rhombohedral Zn7SeTe6 (R3m) was studied in HSE, where its calculated band gap equals 1.70 eV.
Within DD-r2SCANH, monoclinic MgMn2O3 (C2/m) is found to have a calculated band gap of 3.80 eV.
In the lab, ZnTe (P63mc) shows a volume of 27.59 Å³/atom (diffraction). wurtzite ZnTe was studied in bond-order (force field), where its atomic volume equals 27.4 Å3/atom.
CdZnS2 (Pmc21) was studied in GW (G0W0 from r2SCAN), where its calculated smallest direct gap equals 2.764 eV.
orthorhombic Mo3WIr2Ni2 (Fmm2) was studied in MACE-MPA-0 (machine-learned potential), where its formation energy per atom equals -0.14 eV/atom.
Within GGA-PBEsol, cubic Ba4Te3O (Pm-3m) is found to have an atomic volume of 38.1 Å3/atom.
trigonal RbK3Na2As2 (P3m1) (-1% uniaxial deformation along [11-20]) was studied in PET-OMat-S (machine-learned potential), where its atomic volume equals 34.5 Å3/atom.
tetragonal CoCu2In (P4/mmm) (fixed PdCu2In cell) was studied in HSE, where its DOS near E_F (about ±0.2 eV) equals 0.253 states/eV per atom, its spin polarisation in the vicinity of the Fermi level equals -8.53 % and its highest spin magnetic moment among all atomic sites equals 2.045 μB.